First-principles data

PET-OMat-S (machine-learned potential) predicts that the (001) surface plane of NiPd$_{2}$IrGe$_{2}$ (space group P$\bar{4}$m2, tetragonal) (slab thickness = 19.1 Å) has a surface energy of 1.08 J/m².
PBEsol predicts that the neutral Al vacancy (VAl) in In₂GaAlAs₄ (space group R3m, no. 160) (cell size N_atoms = 32) has a mean outward shift of the defect site's first shell of neighbours of -0.257 Å and a largest shift of a host atom of 0.682 Å.
r2SCAN+rVV10 predicts that a neutral Mo vacancy (site 2 of 2) in Mo3CrN4 (space group P-6m2) (32-atom cell, from the pure elements) (remark: doubtful) has a defect formation energy of 0.61 eV.
PBE+D3(BJ) gives a neutral Te-on-Bi antisite (site 3 of 4) in Bi4Sb2Te5Se (space group P3m1) (36-atom cell) a calculated gap between filled and empty levels of 0.000 eV.
PBE predicts that Cd$_{8}$TeSe$_{7}$ (space group P3m1, trigonal) has a volume of 30.5 Å³ per atom.
TPSS predicts that Br-site S in Na$_{2}$BrF (space group P4/mmm, tetragonal) (substituted fraction x = 1/8) has a net spin moment of the cell of 1 μB and a largest spin moment on one atom of 0.590 μB.
PBE gives a neutral interstitial H atom in wurtzite germanium carbide (space group P6$_{3}$mc, hexagonal) (48-atom host supercell) a largest shift of a host atom of 0.449 Å.
PBEsol predicts that Ge$_{3}$Si$_{3}$N$_{8}$ (space group C2, monoclinic) has a volume of 10.4 Å³ per atom.
Stillinger-Weber (force field) gives Zn$_{3}$Cd$_{2}$S$_{3}$Se$_{2}$ (space group R3m, rhombohedral) a shear modulus (Hill average) of 36.59 GPa, a Young's modulus (Hill average) of 93.31 GPa, an elastic constant C11 of 120.0 GPa, an elastic constant C12 of 45.30 GPa, an elastic constant C13 of 41.35 GPa and an elastic constant C33 of 125.7 GPa.
HSE06 predicts that SnSiO$_{4}$ (space group Cmmm, orthorhombic) has a calculated band gap of 4.40 eV.
PBEsol gives RuCo (space group P4/mmm, tetragonal) a lattice constant a of 2.556 Å and a lattice constant c of 3.587 Å.
Experimentally, Na2SeO4 (Fddd) has a = 6.099, b = 10.163, c = 12.59 Å (diffraction, on the paper's own axes). r2SCAN gives Na2SeO4 (space group Fddd) a lattice constant a of 6.085 Å, a lattice constant b of 10.07 Å and a lattice constant c of 12.54 Å.
r2SCAN predicts that Al$_{2}$CS (space group R3m, rhombohedral) (remark: doubtful: it includes the strain energy of another functional's geometry) has an energy of formation of -0.62 eV per atom.
PBE gives the In₃AlGaAs₅ (010) surface (space group Cm, no. 8) (film 4.2 angstroms in thickness) an ionization potential of 5.23 eV.
PBEsol gives the (11-20) surface of KSn2AsBr2 (space group P-6m2) (8.3 Å film) an ionization potential of 4.04 eV.
rev-vdW-DF2 predicts that an isolated sheet of ZrHf$_{3}$Se$_{5}$S$_{3}$ has an ionization potential of 5.96 eV.
As measured, In2O3 (cubic, Ia-3) has a band gap of 2.8 eV. HSE06@PBE gives Rh2O3(II)-type indium oxide a calculated widest gap near the Fermi level of 2.416 eV and a calculated gap between filled and empty levels of 2.416 eV.
PBEsol gives AlBr₄Li (space group Cmmm) a lattice constant a of 8.386 Å, a lattice constant b of 9.595 Å and a lattice constant c of 3.731 Å.
r2SCAN gives the (001) surface plane of orthorhombic barium hydride (slab thickness = 3.9 Å) an ionization potential of 3.91 eV.
PBE gives the (111) surface plane of L12 Pt$_{3}$Mn (slab thickness = 9.1 Å) a density of states within about 0.2 eV of the Fermi level of 0.987 states/eV per atom, a spin polarisation near the Fermi level of -1.25 % and a largest spin moment on one atom of 4.016 μB.
In experiments on Al (fcc, Fm-3m), the mean surface energy is 1.169 J/m² (polycrystal, ultrasonic measurement). PET-OMAD-S (machine-learned potential) gives the (311) surface plane of fcc aluminum (slab thickness = 8.5 Å) a surface energy of 1.12 J/m².
As measured, undoped CdO (phase not stated) has an optical gap of 2.1 eV (table mostly from optical gaps). HSE06 gives a neutral missing Cd atom in wurtzite cadmium oxide (36-atom host supercell) a calculated widest gap near the Fermi level of 0.535 eV, a calculated gap between filled and empty levels of 0.165 eV, a net spin moment of the cell of 2 μB and a largest spin moment on one atom of 0.449 μB.
PBE+D3(BJ) gives the (11$\bar{2}$0) surface plane of In$_{5}$P$_{2}$As$_{3}$ (space group R3m, rhombohedral) (slab thickness = 4.3 Å) an ionization potential of 5.13 eV.
PBEsol gives neutral interstitial O in SnGeSi$_{2}$O$_{8}$ (space group Cmm2, orthorhombic) (24-atom host supercell) a largest shift of a host atom of 0.622 Å.